Computed values

compound  symmetry  case  functional  remark  result  measured
Ba2 Nb1 O6 Zr1  P4/mmm  -  r²SCAN  -  density of states within about 0.2 eV of the Fermi level 0.270 states/eV per atom  -
layered LiCoO2  R-3m  -  GGA-PBE  -  volume 8.2 Å³/atom  volume = 8.04 Å³/atom (298 K, diffraction)
S1 Se1 Sn1  -  nanosheet  PET-MAD-S 1.6+D3(BJ) (machine-learned potential)  -  energy of formation -0.43 eV/atom  -
PbMgS2  R-3m  -  AM05  -  volume 21.6 Å³/atom  -
rock-salt SnP  Fm-3m  -  DFT-LDA  without LO-TO splitting  top optical phonon 138 cm-1  -
ordered VSSe0.5Te0.5  P3m1  -  vdW-DF-cx  doubtful: it includes the strain energy of another functional's geometry  energy of formation -0.79 eV/atom  -
Sn1 Te4 Zr1  -  nanosheet  GGA-PBE  -  work function 5.15 eV  -
In1 O3 Y1  R32  -  r²SCAN  -  mean electron mass 0.35 m_e  -
Ge3 O8 Pb1  Cmmm  in the unit cell of PbSn3O8  MACE-MPA-0 (machine-learned potential)  -  lowest optical phonon at the zone centre (negative if imaginary) -142.0 cm⁻¹  -
C2 Cr1 Ti1  R-3m  -  GGA-PBEsol  -  density of states within about 0.2 eV of the Fermi level 0.479 states/eV per atom; mean Fermi velocity 2.873 10⁵ m/s  -
Nb1 Te4 W1  P-6m2  -  rev-vdW-DF2  -  density of states within about 0.2 eV of the Fermi level 0.589 states/eV per atom  -
InAlO3  R3c  +1% uniaxial strain along [1-100]  GGA-PBEsol  -  lattice constant a 5.187 Å; lattice constant c 13.34 Å; density 6.124 g/cm³; mean distance to the nearest neighbour 1.939 Å; shortest distance from Al to its first shell of neighbours 1.893 Å; longest distance from Al to its first shell of neighbours 2.006 Å  -
hexagonal GeO2  -  -  rigid-ion Morse (force field)  -  lowest optical phonon at the zone centre (negative if imaginary) 102.7 cm⁻¹  -
Ga2 La1 O6 Y1  P4/mmm  -  PW91  doubtful: it includes the strain energy of another functional's geometry  energy of formation -2.51 eV/atom  -
N2 Si1 Zn1  R3m  P = 9 GPa  PBE+D3(BJ)  doubtful  static permittivity 10.0  -
Ni2AuBi  Fm-3m  -  GGA-PBEsol  -  density 14.05 g/cm³; mean distance to the nearest neighbour 2.718 Å; lattice constant a 6.278 Å; mean distance from the Bi site to its 8 nearest neighbours 2.718 Å  -
TiMo3N2  Imm2  -  GGA-PBEsol  -  volume 11.7 Å³/atom  -
Ni1 O3 Sn1  R3c  -  mBJ  -  mean electron mass 0.36 m_e  -
H1 Rb1  Fm-3m  in the unit cell of CsH  GGA-PBEsol  without LO-TO splitting  top optical phonon 298 cm-1  -
ordered Ta0.75Nb0.25C  Pm-3m  +0.8% (001) biaxial strain  GGA-PBE  -  lowest optical phonon at the zone centre (negative if imaginary) 140.5 cm⁻¹  -
Fe1 Pd3  Pm-3m  in the unit cell of FeCo3  GGA-PBE  -  elastic Debye temperature 522.6 K  -
Al10 Cu1 W1  R-3  -  EAM (force field)  -  volume 16.5 Å³/atom  -
Na2TaNbO6  R3  +1.5% biaxial strain in the (0001) plane, other dimensions held  AM05  doubtful: the k-points may have missed a band edge, or a crossing of bands  mean electron mass 2.92 m_e  -
Cr1 F3 Mo1 N3  Cm  -  rev-vdW-DF2  -  net moment 0.12 μB/atom  -
Gd1 La1 Ni4  F-43m  in the unit cell of GdLaPt4  GGA-PBEsol  -  mean distance to the nearest neighbour 2.830 Å; mean distance from the Ni site to its 6 nearest neighbours 2.716 Å  -
O1 Se2 Y2  Pnma  -  DFT-LDA  -  mean electron mass 0.42 m_e  -
Bi3 S6 Sb1  R3m  -  SCAN  -  hole mass (harmonic mean over directions) 0.318 m_e  -
Co3 Ni1  P2/m  uniaxial strain ∥ [001]: +1%  GGA-PBEsol  -  volume 10.4 Å³/atom  -
I1 P1 Sn1  Cm  -  GGA-PBEsol  -  lowest optical phonon at the zone centre (negative if imaginary) 23.44 cm⁻¹  -
Mg2Zn2S3Se  Amm2  +2% biaxial strain in the (100) plane  GGA-PBE  -  mean electron mass 0.19 m_e  -
A-type Lu2O3  P-3m1  -  HSE  -  calculated smallest direct gap 5.630 eV  Lu2O3 (cubic, Ia-3): band gap = 5.8 eV
Mo1 S5 Se1 W2  -  nanosheet, uniaxially strained by -1% along a shortest lattice vector  HSE06@PBE  -  calculated smallest direct gap 2.346 eV  -